DFT results

Crystal & Space group & Case & Method & Work function Φ [eV] & observed \\
\hline
orthorhombic Mg$_6$Ir(110) surface & Cmcm & - & r2SCAN & 3.54 & - \\
MnSn4 & I4/mmm & (114) surface & r2SCAN+rVV10 & 4.33 & - \\
orthorhombic CaNiIn$_4$(112) surface & Cmcm & without spin polarization & r2SCAN & 3.92 & - \\
Cu6Sn5 & C2/c & (102) surface & r2SCAN & 4.46 & - \\
Zr5Ge2Te4 & R-3m & (0001) surface & r2SCAN+D4 & 5.31 & - \\
PtSn4 & Ccce & (111) surface & PBEsol & 4.19 & PtSn4 (orthorhombic PtSn4, Ccce): work function = 4.7 eV (film, (010) face, photoemission secondary electron cut-off) \\
Pd4AuB & C2/m & (20-1) surface & r2SCAN & 4.72 & - \\
Mg7In5 & C2/m & (311) surface & r2SCAN & 3.87 & - \\
tetragonal Nb$_5$Sb$_4$(110) surface & I4/m & - & r2SCAN+rVV10 & 4.24 & - \\
hexagonal Ta$_2$Fe$_3$Ga(10-10) surface & P6$_3$/mmc & - & r2SCAN & 4.47 & - \\
orthorhombic Ti$_5$P$_3$(011) surface & Pnma & - & r2SCAN & 4.01 & - \\
cubic Ti$_2$MnBe(111) surface & Fm-3m & without spin polarization & r2SCAN & 3.61 & - \\
orthorhombic Fe$_2$AlB$_2$(041) surface & Cmmm & - & r2SCAN & 4.65 & - \\
rhombohedral Mn$_2$Fe$_5$Al(01-18) surface & R-3m & - & r2SCAN & 4.45 & - \\
orthorhombic Zr$_3$Ag$_4$Zn$_2$(110) surface & Cccm & - & r2SCAN+rVV10 & 4.54 & - \\
pyrochlore Tl$_2$Mn$_2$O$_7$(110) surface & - & - & r2SCAN & 6.23 & - \\
tetragonal KTbTe$_4$(001) surface & P4/nbm & - & PBEsol & 1.39 & - \\
monoclinic LaPtAu$_2$(11-1) surface & C2/c & - & r2SCAN & 2.64 & - \\
tetragonal Ta$_2$PtBe$_2$(111) surface & P4/mbm & - & r2SCAN & 4.40 & - \\
LaCu2In2 & C2/m & (310) surface & r2SCAN+rVV10 & 3.88 & - \\
orthorhombic Ti$_4$BeN$_2$(023) surface & Cmcm & - & r2SCAN & 3.63 & - \\
orthorhombic ScTi$_2$N$_2$(103) surface & Immm & - & r2SCAN & 3.05 & - \\
hexagonal Ni$_2$BiTe(11-22) surface & P-6m2 & without spin polarization & r2SCAN+rVV10 & 4.26 & - \\
B2 RuGa & Pm-3m & (110) surface & r2SCAN & 4.73 & - \\